Relaxed structures from a DFT study of interstitial Cr in SnO (P4/nmm)

They can include metastable forms and reference structures, such as a clean host or a free molecule. Learned potentials proposed many of the starting structures, and made any amorphous part.

A periodic cell (1 Cr, 24 O and 24 Sn atoms, net moment 2 μB), relaxed in DD-RSH-CAM with forces of up to 0.13 eV/Å left:
49
Lattice="7.5891 -3.7946 4.7668 3.7946 7.5891 -4.7668 -3.7946 7.5891 4.7668" pbc="T T T"
Sn 2.88 10.439 -1.171
Sn 6.652 6.621 -1.072
Sn 2.845 6.506 -0.982
O 1.011 10.469 -0.134
O 8.496 2.842 0.022
O 2.824 8.505 0.011
O 6.622 8.53 0.039
O 4.727 10.401 0.027
O 10.408 4.69 0.062
O 6.646 4.772 0.095
O 0.921 6.649 0.1
O 4.755 6.617 0.08
O 8.577 6.644 0.062
Cr 2.835 2.826 0.253
O 2.862 0.868 0.406
O 0.874 2.806 0.399
O 4.808 2.846 0.379
O 2.825 4.791 0.401
Sn 0.934 8.588 1.032
Sn 0.986 12.367 1.041
Sn 8.552 4.734 1.171
Sn 4.718 8.543 1.151
Sn 0.83 0.787 1.31
Sn 4.874 0.826 1.346
Sn 4.847 4.846 1.334
Sn 0.818 4.851 1.348
Sn -0.943 10.445 2.427
Sn 6.684 2.798 3.61
Sn 2.792 6.67 3.608
Sn 6.655 6.662 3.565
Sn 6.622 10.479 3.576
Sn 2.801 2.797 3.652
Sn -0.921 6.794 3.727
Sn 6.75 -0.971 3.794
Sn 2.735 10.453 3.781
O 4.734 2.803 4.642
O 6.653 4.708 4.62
O 4.696 6.636 4.614
O 6.64 8.596 4.621
O 2.789 4.723 4.659
O -0.894 4.793 4.697
O -2.87 6.683 4.699
O 6.666 0.972 4.823
O 0.998 6.678 4.842
O 2.862 8.527 4.825
Sn 4.734 4.726 5.776
Sn 4.79 8.524 5.785
Sn 4.741 0.972 5.883
Sn 0.946 4.74 5.864

A periodic cell (1 Cr, 24 O and 24 Sn atoms, charge -1, net moment 1 μB), relaxed in DD-RSH-CAM with forces of up to 0.15 eV/Å left:
49
Lattice="7.5891 -3.7946 4.7668 3.7946 7.5891 -4.7668 -3.7946 7.5891 4.7668" pbc="T T T"
Sn 2.869 10.427 -1.185
Sn 6.65 6.624 -1.09
Sn 2.85 6.466 -1.03
O 2.877 8.483 -0.081
O 1.036 10.456 -0.101
O 10.423 4.695 0.044
O 0.929 6.597 0.018
O 8.574 6.632 0.045
O 6.613 8.524 0.044
O 4.719 10.41 0.025
O 6.638 4.781 0.073
O 4.764 6.606 0.065
Cr 2.84 2.831 0.261
O 2.869 0.866 0.426
O 0.874 2.813 0.41
O 4.816 2.861 0.396
O 2.842 4.798 0.426
Sn 8.546 4.716 1.137
Sn 0.98 8.548 1.09
Sn 4.692 8.527 1.13
Sn 0.989 12.36 1.063
Sn 0.828 0.785 1.317
Sn 4.898 0.834 1.328
Sn 0.823 4.868 1.338
Sn 4.858 4.851 1.347
Sn -0.924 10.471 2.453
Sn 6.664 2.817 3.618
Sn 2.809 6.658 3.603
Sn 6.649 6.653 3.636
Sn 6.617 10.467 3.567
Sn 2.813 2.811 3.674
Sn -0.922 6.812 3.715
Sn 2.702 10.458 3.724
Sn 6.77 -0.96 3.778
O 4.713 2.799 4.7
O 2.787 4.71 4.702
O 6.653 4.7 4.683
O -0.896 4.801 4.685
O 4.687 6.642 4.665
O -2.86 6.691 4.705
O 2.809 8.537 4.735
O 6.638 8.616 4.658
O 4.689 10.486 4.685
O 6.646 0.962 4.823
O 0.991 6.665 4.832
Sn 4.739 4.741 5.833
Sn 4.756 8.569 5.831
Sn 4.737 0.956 5.897
Sn 0.932 4.743 5.866

A periodic cell (1 Cr, 24 O and 24 Sn atoms, charge +4), relaxed in DD-RSH-CAM with forces of up to 0.12 eV/Å left:
49
Lattice="7.5891 -3.7946 4.7668 3.7946 7.5891 -4.7668 -3.7946 7.5891 4.7668" pbc="T T T"
Sn 6.663 6.66 -1.151
Sn 2.826 10.383 -1.146
Sn 2.901 6.536 -1.006
O 0.995 2.908 -0.063
O 2.828 1.053 0.01
O 6.714 4.785 -0.033
O 0.912 6.634 0.016
O 4.834 6.677 0.034
O 2.858 8.497 0.03
O 0.933 10.407 -0.025
O 2.833 12.29 -0.015
O 0.95 14.212 0.024
O 4.887 2.883 0.27
O 2.957 4.866 0.405
Cr 2.935 2.943 0.748
Sn 8.557 4.738 1.124
Sn 0.953 8.543 1.081
Sn 4.764 8.564 1.125
Sn 0.945 12.285 1.114
Sn 0.847 0.825 1.167
Sn 4.905 0.855 1.177
Sn 0.796 4.873 1.193
Sn 4.996 4.897 1.257
Sn -1.482 10.006 3.026
Sn 6.669 2.846 3.577
Sn 2.821 6.65 3.594
Sn 6.671 6.645 3.58
Sn 6.629 10.426 3.617
Sn 6.568 -0.923 3.659
Sn 2.804 2.828 3.655
Sn -0.953 6.573 3.675
Sn 2.772 10.458 3.696
O 2.88 0.994 4.715
O 6.6 0.977 4.735
O 0.944 2.832 4.724
O 4.724 2.878 4.689
O 2.843 4.728 4.715
O 6.655 4.727 4.681
O 4.756 6.609 4.661
O 6.66 8.525 4.71
O 6.645 -2.842 4.764
O 4.735 -0.926 4.774
O 0.909 6.625 4.777
O 2.875 8.476 4.762
O 4.736 10.417 4.759
Sn 4.733 4.722 5.659
Sn 4.783 8.538 5.81
Sn 4.723 0.961 5.867
Sn 0.916 4.717 5.883

A periodic cell (1 Cr, 24 O and 24 Sn atoms, charge +4, net moment 4 μB), relaxed in DD-RSH-CAM with forces of up to 0.12 eV/Å left:
49
Lattice="7.5891 -3.7946 4.7668 3.7946 7.5891 -4.7668 -3.7946 7.5891 4.7668" pbc="T T T"
Sn 6.675 6.658 -1.142
Sn 2.825 10.376 -1.144
Sn 2.9 6.541 -0.983
O 2.817 1.033 -0.062
O 1.012 2.907 -0.066
O 6.715 4.795 -0.012
O 0.894 6.647 0.029
O 4.856 6.7 0.03
O 2.853 8.496 0.043
O 0.923 10.411 -0.015
O 2.831 12.278 -0.018
O 0.946 14.195 0.007
O 4.917 2.903 0.369
O 2.967 4.941 0.43
Cr 2.963 2.973 0.585
Sn 0.871 0.814 1.147
Sn 8.569 4.74 1.115
Sn 0.946 8.547 1.088
Sn 4.777 8.57 1.118
Sn 0.945 12.289 1.115
Sn 4.894 0.826 1.209
Sn 0.795 4.887 1.209
Sn 5.002 4.945 1.283
Sn -1.509 9.954 2.936
Sn 2.806 2.813 3.623
Sn 6.672 2.85 3.58
Sn 2.811 6.66 3.601
Sn 6.662 6.653 3.591
Sn 6.616 10.414 3.61
Sn 6.594 -0.922 3.667
Sn -0.945 6.562 3.668
Sn 2.744 10.462 3.741
O 2.901 0.985 4.721
O 6.6 0.974 4.743
O 0.942 2.819 4.721
O 4.731 2.867 4.688
O 2.834 4.725 4.709
O 6.641 4.745 4.683
O 4.748 6.615 4.672
O 6.65 8.524 4.723
O 6.654 -2.857 4.757
O 4.754 -0.935 4.773
O 0.907 6.608 4.79
O 2.856 8.479 4.788
O 4.72 10.416 4.756
Sn 4.707 4.701 5.64
Sn 4.77 8.543 5.83
Sn 4.73 0.954 5.871
Sn 0.915 4.701 5.881

A periodic cell (1 Cr, 24 O and 24 Sn atoms, charge -2, net moment 4 μB), relaxed in DD-RSH-CAM:
49
Lattice="7.5891 -3.7946 4.7668 3.7946 7.5891 -4.7668 -3.7946 7.5891 4.7668" pbc="T T T"
Sn 2.861 10.455 -1.186
Sn 6.647 6.648 -1.121
Sn 2.815 6.461 -1.025
O 2.832 8.449 -0.075
O 1.059 10.488 -0.068
O 8.445 2.898 -0.023
O 10.383 4.692 0.034
O 4.737 6.6 0.025
O 4.673 10.345 0.034
O 6.639 4.824 0.058
O 0.923 6.596 0.054
O 6.579 8.504 0.071
Cr 2.853 2.823 0.31
O 2.905 0.867 0.427
O 0.888 2.77 0.388
O 4.829 2.877 0.419
O 2.836 4.787 0.441
Sn 8.535 4.743 1.134
Sn 0.992 8.543 1.112
Sn 4.666 8.506 1.127
Sn 0.96 12.343 1.171
Sn 0.833 0.754 1.281
Sn 4.917 0.815 1.325
Sn 0.81 4.858 1.336
Sn 4.865 4.878 1.329
Sn -0.881 10.505 2.497
Sn 6.626 10.466 3.54
Sn 6.643 2.827 3.613
Sn 2.82 6.615 3.609
Sn 2.799 2.793 3.657
Sn 6.652 6.669 3.682
Sn -0.911 6.812 3.693
Sn 2.713 10.46 3.745
Sn 6.776 -0.973 3.762
O 4.718 2.661 4.559
O 2.649 4.68 4.581
O -0.82 4.812 4.596
O -2.861 6.77 4.589
O 6.662 4.688 4.723
O 4.672 6.626 4.707
O 2.829 8.543 4.737
O 6.626 8.645 4.698
O 4.79 -0.923 4.79
O 6.69 0.938 4.792
O 1.01 6.698 4.828
Sn 0.933 4.734 5.82
Sn 4.739 0.98 5.86
Sn 4.745 8.575 5.861
Sn 4.896 4.861 6.053

A periodic cell (1 Cr, 24 O and 24 Sn atoms, charge -4, net moment 2 μB), relaxed in DD-RSH-CAM with forces of up to 0.11 eV/Å left:
49
Lattice="7.5891 -3.7946 4.7668 3.7946 7.5891 -4.7668 -3.7946 7.5891 4.7668" pbc="T T T"
Sn 2.894 10.477 -1.181
Sn 2.975 6.215 -1.142
Sn 6.59 6.56 -1.058
O 2.775 4.218 -0.585
O 5.003 2.432 -0.463
O 6.928 4.679 -0.177
O 3.019 8.62 -0.085
O 1.005 10.386 -0.135
O 10.243 4.696 -0.036
O 1.241 6.621 0.009
O 6.436 8.509 -0.037
O 0.794 14.265 0.101
O 4.663 6.349 0.154
O 4.731 10.542 0.2
O 0.608 2.707 0.372
O 2.837 1.571 0.515
Sn 0.962 12.3 1.046
Sn 4.83 1.067 1.116
Cr 2.326 3.399 1.071
Sn 1.173 8.53 1.076
Sn 8.507 4.67 1.154
Sn 4.695 8.543 1.161
Sn 0.722 0.86 1.296
Sn 4.706 4.799 1.75
Sn 0.693 5.335 1.695
Sn -0.569 10.01 3.236
Sn 3.016 6.617 3.353
Sn 6.719 6.569 3.436
Sn -0.996 6.747 3.447
Sn 3.076 10.358 3.535
Sn 6.893 2.809 3.555
Sn 6.612 10.41 3.645
Sn 6.653 -0.848 3.825
Sn 2.627 2.92 3.754
O 2.611 4.959 4.634
O 4.45 2.892 4.705
O -1.002 4.795 4.706
O 4.998 6.491 4.716
O 3.098 8.29 4.681
O 6.719 8.482 4.651
O 4.735 -0.75 4.811
O 6.763 4.494 4.834
O 0.582 6.897 4.864
O 4.795 10.292 4.88
O 6.626 1.23 4.96
Sn 4.682 1.069 5.937
Sn 4.841 4.712 5.856
Sn 0.867 5.021 5.869
Sn 4.842 8.343 5.859

A periodic cell (1 Cr, 24 O and 24 Sn atoms, charge -3, net moment 3 μB), relaxed in DD-RSH-CAM with forces of up to 0.12 eV/Å left:
49
Lattice="7.5891 -3.7946 4.7668 3.7946 7.5891 -4.7668 -3.7946 7.5891 4.7668" pbc="T T T"
Sn 2.867 10.418 -1.19
Sn 2.799 6.457 -1.057
Sn 6.636 6.639 -1.139
O 2.903 8.438 -0.176
O 1.076 10.463 -0.051
O 10.417 4.716 0.017
O 6.623 4.826 0.039
O 0.91 6.527 -0.041
O 4.737 6.581 0.002
O 6.561 8.487 0.048
O 4.684 10.355 0.031
Cr 2.865 2.842 0.324
O 2.917 0.883 0.425
O 0.9 2.797 0.399
O 4.836 2.905 0.437
O 2.854 4.804 0.462
Sn 8.532 4.723 1.078
Sn 4.638 8.487 1.085
Sn 0.945 8.593 1.231
Sn 0.968 12.314 1.206
Sn 0.844 0.759 1.269
Sn 4.945 0.833 1.299
Sn 0.818 4.889 1.322
Sn 4.873 4.887 1.33
Sn -0.862 10.519 2.548
Sn 6.601 10.459 3.542
Sn 6.624 2.826 3.616
Sn 2.819 6.625 3.605
Sn 2.811 2.811 3.675
Sn 6.64 6.658 3.709
Sn -0.909 6.805 3.707
Sn 2.713 10.448 3.707
Sn 6.798 -0.955 3.766
O 4.697 2.654 4.611
O 2.654 4.683 4.608
O -0.827 4.807 4.588
O -2.847 6.771 4.603
O 2.739 8.545 4.642
O 4.664 10.573 4.611
O 4.661 6.638 4.748
O 6.631 8.654 4.733
O 4.779 -0.942 4.759
O 6.654 0.924 4.814
O 6.653 4.676 4.769
O 0.989 6.678 4.832
Sn 0.926 4.73 5.813
Sn 4.718 0.957 5.858
Sn 4.818 8.518 5.997
Sn 4.906 4.886 6.125

A periodic cell (1 Cr, 24 O and 24 Sn atoms, charge +4, net moment 4 μB), relaxed in DD-RSH-CAM with forces of up to 0.11 eV/Å left:
49
Lattice="7.5891 -3.7946 4.7668 3.7946 7.5891 -4.7668 -3.7946 7.5891 4.7668" pbc="T T T"
Sn 6.618 6.679 -1.092
Sn 2.811 10.439 -1.1
Sn 2.877 6.579 -0.98
O 1.036 2.775 0.028
O 8.485 2.866 -0.022
O 6.661 4.815 0.016
O 10.394 4.761 0.041
O 8.517 6.672 0.037
O 2.821 8.539 0.048
O 0.912 10.465 0.021
O 0.911 14.267 0.047
O 0.927 6.623 0.096
O 4.776 6.707 0.08
O 2.836 12.365 0.057
O 2.98 0.837 0.347
Cr 3.027 2.823 0.345
O 2.941 4.808 0.324
O 4.964 2.833 0.411
Sn 0.939 8.576 1.136
Sn 0.94 12.338 1.131
Sn 8.519 4.752 1.159
Sn 4.732 8.595 1.153
Sn 0.864 0.831 1.252
Sn 4.952 0.768 1.283
Sn 0.882 4.852 1.265
Sn 4.923 4.903 1.301
Sn -1.896 10.388 2.754
Sn 2.806 2.787 3.627
Sn 6.736 2.791 3.614
Sn 2.841 6.614 3.589
Sn 6.693 6.657 3.573
Sn 6.655 10.488 3.616
Sn 6.53 -0.953 3.741
Sn 2.708 10.483 3.721
Sn -0.908 6.7 3.779
O 4.768 6.615 4.644
O 4.799 2.813 4.689
O 0.924 2.859 4.744
O 2.905 4.665 4.703
O 6.675 4.72 4.674
O 2.89 8.474 4.734
O 6.624 8.588 4.692
O 6.678 0.902 4.796
O 2.866 1.004 4.788
O 1.038 6.569 4.81
Sn 4.769 4.654 5.626
Sn 4.747 8.609 5.679
Sn 4.746 0.969 5.918
Sn 0.953 4.707 5.899

A periodic cell (1 Cr, 24 O and 24 Sn atoms, net moment 4 μB), relaxed in DD-RSH-CAM:
49
Lattice="7.5891 -3.7946 4.7668 3.7946 7.5891 -4.7668 -3.7946 7.5891 4.7668" pbc="T T T"
Sn 2.88 10.441 -1.17
Sn 6.65 6.621 -1.082
Sn 2.848 6.51 -0.982
O 1.005 10.468 -0.132
O 8.502 2.847 0.016
O 2.833 8.514 0.009
O 6.623 8.535 0.028
O 4.736 10.411 0.023
O 10.41 4.696 0.063
O 6.644 4.77 0.088
O 0.923 6.645 0.093
O 4.757 6.625 0.08
O 8.572 6.643 0.056
Cr 2.836 2.826 0.279
O 2.855 0.871 0.407
O 0.879 2.809 0.401
O 4.803 2.841 0.379
O 2.831 4.786 0.397
Sn 0.933 8.588 1.023
Sn 0.978 12.363 1.052
Sn 8.55 4.738 1.171
Sn 4.725 8.551 1.154
Sn 0.828 0.789 1.315
Sn 4.873 0.819 1.339
Sn 4.851 4.849 1.328
Sn 0.816 4.853 1.342
Sn -0.947 10.435 2.444
Sn 2.806 2.804 3.648
Sn 6.683 2.794 3.606
Sn 2.792 6.669 3.608
Sn 6.656 6.662 3.557
Sn 6.625 10.484 3.573
Sn -0.932 6.787 3.732
Sn 6.75 -0.971 3.793
Sn 2.737 10.449 3.78
O 4.737 2.804 4.643
O 6.651 4.706 4.618
O 4.703 6.635 4.612
O 6.645 8.596 4.621
O 2.797 4.73 4.663
O -0.901 4.786 4.707
O -2.875 6.68 4.712
O 6.661 0.97 4.825
O 0.989 6.669 4.839
O 2.858 8.52 4.824
Sn 4.736 4.724 5.78
Sn 4.794 8.522 5.778
Sn 4.734 0.972 5.887
Sn 0.947 4.738 5.872

A periodic cell (1 Cr, 24 O and 24 Sn atoms, charge -1, net moment 3 μB), relaxed in DD-RSH-CAM with forces of up to 0.15 eV/Å left:
49
Lattice="7.5891 -3.7946 4.7668 3.7946 7.5891 -4.7668 -3.7946 7.5891 4.7668" pbc="T T T"
Sn 2.872 10.465 -1.174
Sn 6.65 6.643 -1.098
Sn 2.826 6.493 -0.98
O 1.03 10.493 -0.102
O 2.81 8.483 0.003
O 4.704 10.363 0.028
O 8.445 2.854 0.067
O 10.373 4.684 0.056
O 6.644 4.809 0.079
O 0.923 6.636 0.114
O 4.742 6.624 0.056
O 6.604 8.529 0.061
Cr 2.849 2.82 0.273
O 2.888 0.863 0.403
O 0.883 2.773 0.38
O 4.822 2.857 0.397
O 2.834 4.786 0.41
Sn 0.948 8.581 1.048
Sn 0.984 12.383 1.144
Sn 8.542 4.752 1.174
Sn 4.703 8.541 1.155
Sn 0.836 0.763 1.283
Sn 4.883 0.809 1.337
Sn 0.812 4.842 1.337
Sn 4.855 4.868 1.323
Sn -0.93 10.454 2.44
Sn 6.631 10.476 3.548
Sn 6.67 2.801 3.599
Sn 2.798 6.634 3.611
Sn 6.657 6.675 3.611
Sn 2.806 2.798 3.655
Sn -0.923 6.803 3.701
Sn 6.763 -0.986 3.782
Sn 2.734 10.454 3.795
O 4.752 2.725 4.569
O 2.718 4.706 4.608
O -0.843 4.802 4.628
O 4.68 6.616 4.647
O -2.873 6.741 4.607
O 6.66 4.69 4.65
O 6.63 8.627 4.664
O 4.791 -0.925 4.812
O 6.691 0.953 4.799
O 1.005 6.69 4.836
O 2.86 8.519 4.811
Sn 0.944 4.733 5.83
Sn 4.769 8.534 5.807
Sn 4.744 0.987 5.859
Sn 4.801 4.761 5.922

A periodic cell (1 Cr, 24 O and 24 Sn atoms, charge -1, net moment 5 μB), relaxed in DD-RSH-CAM:
49
Lattice="7.5891 -3.7946 4.7668 3.7946 7.5891 -4.7668 -3.7946 7.5891 4.7668" pbc="T T T"
Sn 2.866 10.437 -1.175
Sn 6.645 6.625 -1.1
Sn 2.846 6.481 -1.029
O 2.872 8.502 -0.074
O 1.022 10.458 -0.096
O 10.42 4.701 0.043
O 0.93 6.607 0.018
O 6.616 8.532 0.031
O 4.728 10.423 0.02
O 6.635 4.778 0.06
O 4.76 6.617 0.062
Cr 2.84 2.825 0.3
O 2.862 0.867 0.429
O 0.88 2.815 0.414
O 4.81 2.845 0.382
O 2.843 4.787 0.403
Sn 8.541 4.723 1.128
Sn 4.698 8.537 1.125
Sn 0.979 8.552 1.096
Sn 0.975 12.352 1.08
Sn 0.821 0.784 1.314
Sn 4.903 0.823 1.316
Sn 0.823 4.875 1.327
Sn 4.86 4.854 1.327
Sn -0.939 10.438 2.473
Sn 6.668 2.816 3.604
Sn 2.814 6.657 3.596
Sn 6.651 6.652 3.625
Sn 6.62 10.47 3.567
Sn 2.817 2.819 3.673
Sn -0.935 6.803 3.73
Sn 2.713 10.447 3.728
Sn 6.771 -0.957 3.782
O 4.722 2.807 4.693
O 2.801 4.719 4.706
O 6.654 4.701 4.68
O -0.906 4.792 4.701
O 4.7 6.635 4.663
O -2.874 6.684 4.718
O 2.824 8.523 4.742
O 6.638 8.609 4.66
O 4.697 10.478 4.695
O 4.773 -0.948 4.804
O 6.648 0.968 4.821
O 0.99 6.658 4.824
Sn 4.745 4.739 5.84
Sn 4.767 8.558 5.845
Sn 4.732 0.96 5.895
Sn 0.935 4.743 5.868

A periodic cell (24 O and 24 Sn atoms), relaxed in DD-RSH-CAM:
48
Lattice="7.5891 -3.7946 4.7668 3.7946 7.5891 -4.7668 -3.7946 7.5891 4.7668" pbc="T T T"
Sn 2.867 2.854 -1.114
Sn 2.875 6.646 -1.124
Sn 6.668 6.644 -1.119
Sn 2.873 10.446 -1.12
O 2.862 0.966 0.009
O 0.963 2.861 0.007
O 4.778 2.855 -0.006
O 2.873 4.739 0.01
O 6.679 4.744 0.005
O 4.775 6.638 0.005
O 0.984 6.652 -0.006
O 2.885 8.544 0
O 0.985 10.434 0.005
Sn 0.968 0.963 1.127
Sn 4.77 0.964 1.12
Sn 0.979 4.756 1.119
Sn 4.775 4.755 1.121
Sn 8.571 4.752 1.125
Sn 0.979 8.544 1.122
Sn 4.772 8.549 1.126
Sn 0.978 12.343 1.123
Sn 6.668 -0.934 3.649
Sn 6.659 2.855 3.649
Sn 2.884 10.439 3.647
Sn 6.669 10.443 3.646
Sn 2.867 2.864 3.653
Sn 6.67 6.644 3.653
Sn -0.923 6.656 3.65
Sn 2.865 6.654 3.654
O 6.661 -2.834 4.759
O 4.771 -0.933 4.771
O 2.864 0.957 4.765
O 6.661 0.971 4.771
O 0.972 2.863 4.775
O 4.757 2.862 4.766
O 6.667 4.746 4.776
O -0.926 4.76 4.764
O 2.864 4.766 4.773
O 4.772 6.647 4.765
O -2.819 6.655 4.77
O 0.971 6.659 4.765
O 2.875 8.546 4.775
O 6.676 8.54 4.767
O 4.783 10.435 4.772
Sn 4.769 0.964 5.888
Sn 0.972 4.758 5.894
Sn 4.765 4.759 5.891
Sn 4.775 8.543 5.891
